Ga5AlP6 [P31m] by PET-OMat-S+D3(BJ) (machine-learned potential) → average lattice thermal conductivity at 300 K 63.64 W m-1 K-1, 300 K lattice thermal conductivity (LTC) transverse to the c axis 64.99 W m-1 K-1, κL along the c axis at 300 K 60.93 W m-1 K-1, average κL at 300 K (isotopically pure) 65.97 W m-1 K-1
fluorite CdF2 [Fm-3m], -1.5% uniaxial strain along [111] by PET-MAD-S 1.6 (machine-learned potential) → average lattice thermal conductivity at 300 K 4.727 W m-1 K-1, 300 K lattice thermal conductivity (LTC) transverse to the c axis 4.473 W m-1 K-1, κL along the c axis at 300 K 5.235 W m-1 K-1, average κL at 300 K (isotopically pure) 4.743 W m-1 K-1; vs experiment: unstrained CdF2 (Fm-3m): thermal conductivity 4.4 W/(m K) (300 K, steady-state longitudinal heat flow), thermal conductivity 4.3 W/(m K) (300 K)
AlSiCN [P3m1], at 4 GPa by PET-MAD-S 1.6 (machine-learned potential) → average lattice thermal conductivity at 300 K 299.3 W m-1 K-1, 300 K lattice thermal conductivity (LTC) transverse to the c axis 328.1 W m-1 K-1, κL along the c axis at 300 K 241.8 W m-1 K-1, average κL at 300 K (isotopically pure) 308.4 W m-1 K-1
CuPN₂ [I4̄2d] by PBEsol (remark: doubtful: two programs disagree under PBEsol) → average lattice thermal conductivity at 300 K 16.12 W m-1 K-1, 300 K lattice thermal conductivity (LTC) transverse to the c axis 14.72 W m-1 K-1, average κL at 300 K (isotopically pure) 16.19 W m-1 K-1